DFT results

Task: estimate the the study of adsorption in HSE06 (starting from r2SCAN+rVV10's structures) result for the (110) surface plane of PaNa2I6 (space group Pnnm, No. 58) (slab: large).
Answer: CO adsorption energy (HSE06) -0.01 eV

Task: estimate the HSE06 result for ZnInPO8S (space group I-4m2, No. 119).
Answer: calculated band gap 5.37 eV

Q: What does r2SCAN give for the (11-1) surface plane of YLa7O12 (space group C2/c, No. 15)?
A: The surface energy σ is 0.76 J/m^2.

Q: What does r2SCAN give for half-Heusler CuMgSb?
A: The atomic volume is 19.7 Å³/atom.
In the lab, it shows a volume of 19.55 Å³/atom (diffraction).